According to AM05, HgMg4S5 (I-4m2) has a V/N of 23 Å^3/atom.
At the DFT-PBEsol level, Ga₂BAs₃ (I4̄m2) ((001) biaxial strain, ε = -1.5%) shows a V/N of 19 Å^3/atom.
According to DFT-PBEsol, Mg2GeO4 (Fd-3m) (-1% biaxial strain in the (001) plane) has a V/N of 10 Å^3/atom. Experimentally, unstrained Mg2GeO4 (Fd-3m) has a volume of 10.01 Å³/atom (diffraction).
According to HISS, PdPt₂Sb₂ (R3̄m) has a V/N of 20 Å^3/atom.
At the DFT (r2SCAN) level, LiBeP (R3̄m) shows a V/N of 13 Å^3/atom. In the lab, LiBeP (P4/nmm) shows a volume of 13.15 Å³/atom (diffraction).
According to HSEsol, HfZrInAl (P4mm) has a V/N of 20 Å^3/atom.
At the DFT (LDA) level, ScAg₅ (P6̄2m) shows a V/N of 17 Å^3/atom.
At the DFT (LDA) level, Pb4SnSe2Te3 (R3m) shows a V/N of 30 Å^3/atom.